| Crystal | Space group | Method | Remark | Result | experiment |
|---|---|---|---|---|---|
| inverse spinel Fe₂TiO₄ | Imma | r²SCAN | - | heat of formation -2.15 eV per atom | Fe2TiO4 (ulvospinel, Fd-3m): formation enthalpy -1497.4 kJ/mol (298.15 K) |
| C16 Zr₂Ni | I4/mcm | GGA-PBE | - | elastic tensor component C33 159 GPa; elastic tensor component C44 23.5 GPa; elastic tensor component C66 7.4 GPa | C33 147 GPa (CuAl2 (C16) type), C44 24 GPa (CuAl2 (C16) type), C66 9.66 GPa (single crystal, 293 K) |
| K₂EuSiSe₅ | P2₁/c | BEEF-vdW | - | total magnetic moment per atom 0.78 Bohr magnetons per atom | - |
| columbite-type CaNb₂O₆ | - | r²SCAN0 | of the electrons alone, at long wavelengths | refractive index (RI) 1.98; birefringence 0.0897 | refractive index 2.18 (fersmite, single crystal, greatest principal value) |
| rutile NiF2 | P42/mnm | r²SCAN | - | m_spin(Ni) 1.70 Bohr magnetons | ordered moment 1.96 μB (rutile with small orthorhombic distortion below TN, single crystal, for Ni, 10 K, high-energy nonresonant magnetic x-ray diffraction) |
| Ca₃Cr₂Si₃O₁₂ | Ia3̄d | GGA-PBEsol | - | G (polycrystalline average) 88.5 GPa; effective isotropic Young modulus Y 223 GPa; isotropic Poisson's ratio 0.261; elastic tensor component C11 294 GPa; elastic tensor component C12 86.2 GPa; elastic tensor component C13 86.2 GPa | shear modulus 92 GPa (uvarovite garnet), C11 304 GPa (uvarovite, garnet, single crystal, 298 K), C12 91 GPa (uvarovite, garnet, single crystal, 298 K) |
| Ba(N₃)₂ | P2₁/m | HSE06 | - | optical permittivity ε_opt 2.84 | - |
| orthorhombic perovskite TbFeO₃ | - | PBE0 | - | heat of formation -2.79 eV per atom | formation enthalpy -1372 kJ/mol (298.15 K, solid-state electrochemical cells and DSC) |
| fluorite-type SrCl₂ | Fm3̄m | PBE0 | - | unit-cell edge length a 7.003 Å | a = 6.98 Å (C1 (fluorite or antifluorite type)) |
| YCd₄O(BO₃)₃ | Cm | rev-vdW-DF2 | - | average volume per atom 12.0 Å³/atom | volume 11.94 Å³/atom (293 K, diffraction) |
| cubic BaSnO3 | Pm-3m | r²SCAN | - | heat of formation -2.46 eV per atom | - |
| rock-salt CsF | - | vdW-DF2 | - | G (polycrystalline average) 10.6 GPa; effective isotropic Young modulus Y 27.9 GPa; isotropic Poisson's ratio 0.310; elastic tensor component C11 49.3 GPa; elastic tensor component C12 12.2 GPa; elastic tensor component C13 12.2 GPa | shear modulus 9.61 GPa (NaCl structure, polycrystal, 298 K, Voigt-Reuss-Hill average of single-crystal constants, from single-crystal elastic constants), Young's modulus 25.41 GPa (NaCl structure, polycrystal, 298 K, Voigt-Reuss-Hill average of single-crystal constants, from single-crystal elastic constants), Poisson's ratio 0.318 (Voigt-Reuss-Hill average of Haussühl's measured elastic constants), C11 44.06 GPa (NaCl structure), C12 15.4 GPa (rocksalt) |
| Cs2SnP2Se6 | P21/c | HSE06+D3 | - | calculated E_gap 2.76 eV | band gap 2.06 eV (monoclinic) |
| OsGe2 | C2/m | r²SCANh | - | calculated E_gap 0.31 eV | - |
| Na₂Ti₃O₇ | P2₁/m | r²SCANh | - | calculated E_gap 4.53 eV | optical gap 3.7 eV (pristine, undoped, UV-vis diffuse reflectance) |
| MoF5 | C2/m | HSE06 | it relaxed far from the starting structure | total magnetic moment per atom 0.00 Bohr magnetons per atom | - |